With r2SCAN, we obtain for GaAl2BC (space group P63/mmc) a heat of formation of 0.03 eV per atom.
With PBE, we obtain for W2Ni3Si (space group R-3m) a heat of formation of -0.31 eV per atom.
With PBE, we obtain for TlSe-type KInS2 (space group I4/mcm) a heat of formation of -0.93 eV per atom.
With r2SCAN+rVV10, we obtain for Ga1 Se1 (space group P-6m2) a heat of formation of -0.68 eV per atom. Experiment gives it a formation enthalpy of -159 kJ/mol (298 K).
Calculations on Ag1 Au2 Cs3 Sb2 (space group C2/m) with r2SCAN+rVV10 yield a heat of formation of -0.52 eV per atom.
Calculations on Na2 Pd1 Se2 (space group Immm) with r2SCAN yield a heat of formation of -0.94 eV per atom.
With PBE, we obtain for B1 U1 (space group C2/m) a heat of formation of -0.39 eV per atom.
With r2SCAN+rVV10, we obtain for AgCuAl2Te4 (space group I-4) a heat of formation of -0.39 eV per atom.
With PBE, we obtain for B6 Sn1 (space group Pm-3m) (no spin) a heat of formation of 0.17 eV per atom.
With r2SCAN, we obtain for RbVWO6 (space group Cc) (no spin) a heat of formation of -2.45 eV per atom.
With r2SCAN, we obtain for AlHTe (space group I-4) a heat of formation of -0.24 eV per atom.
With r2SCAN, we obtain for Cr1 Nb1 O6 Sr2 (space group I4/m) a heat of formation of -3.09 eV per atom.
With r2SCAN, we obtain for LaGa4 (space group I4/mmm) a heat of formation of -0.56 eV per atom.
Calculations on NpVB4 (space group Pbam) with r2SCAN yield a heat of formation of -0.70 eV per atom.
Calculations on K2NiP2 (space group Cmcm) with PBE yield a heat of formation of -0.49 eV per atom.
With r2SCAN, we obtain for As1 Ca1 Rb1 (space group P4/nmm) a heat of formation of -1.04 eV per atom.
With r2SCAN, we obtain for N1 Ti2 Zn1 (space group Cmcm) a heat of formation of -1.18 eV per atom.
With HSEsol, we obtain for Al1 Ge1 Li1 Se4 (space group I-4) a heat of formation of -0.83 eV per atom.
With r2SCAN, we obtain for Mg1 N2 Sr2 (space group I4/mmm) a heat of formation of -0.64 eV per atom.
With BEEF-vdW, we obtain for CrB-type NbB (space group Cmcm) a heat of formation of -0.81 eV per atom.
With r2SCAN, we obtain for Mn1 Ni1 Sn1 (space group F-43m) a heat of formation of -0.20 eV per atom.
With r2SCAN, we obtain for LiLa2FeO6 (space group R-3) a heat of formation of -2.78 eV per atom.
Calculations on Bi1 I1 (space group P2_1/m) with r2SCAN+rVV10 yield a heat of formation of -0.32 eV per atom. When Bi1 I1 (C2/m) is measured, the formation enthalpy is -13.33 kcal/mol, or -0.289 eV/atom (298 K).
With r2SCAN, we obtain for Cr2 F6 Rb1 (space group C2) a heat of formation of -3.00 eV per atom.
With r2SCAN+rVV10, we obtain for Mg2Al2Se3S2 (space group P-3m1) a heat of formation of -1.32 eV per atom.
Calculations on As3 Ce1 Gd2 (space group P-3m1) with r2SCAN yield a heat of formation of -1.75 eV per atom.
Calculations on Fe2 Mg1 O4 (space group R3m) with PBE yield a heat of formation of -1.64 eV per atom. Experimentally, Fe2 Mg1 O4 (magnesioferrite, inverse spinel, Fd-3m) has a formation enthalpy of -1427 kJ/mol (298 K).
Calculations on Ge5 La3 Ni1 (space group R32) with r2SCAN yield a heat of formation of -0.82 eV per atom.
With PBE, we obtain for Nb2 Pu1 Sb2 Si2 (space group I4/mmm) a heat of formation of -0.47 eV per atom.
Calculations on Se7 W2 (space group P3m1) with r2SCAN+rVV10 yield a heat of formation of -0.33 eV per atom.
Calculations on Cs4 Mo1 O5 (space group I-4) with r2SCAN+rVV10 yield a heat of formation of -1.95 eV per atom.
Calculations on matlockite PbClF with r2SCAN+rVV10 yield a heat of formation of -2.09 eV per atom. When PbClF (P4/nmm) is measured, the formation enthalpy is -534.7 kJ/mol (298 K).